{"compound": "spinel CdCr2S4", "space_group": "Fd-3m", "system": "+0.5% biaxial strain in the (001) plane", "method": "DFT-HSE06", "highest spin magnetic moment among all atomic sites [Bohr magnetons]": 2.878, "observed": "unstrained CdCr2S4 (normal cubic spinel, Fd-3m): ordered moment = 3 μB (single crystal, for Cr, 2 K, SQUID magnetometry)"}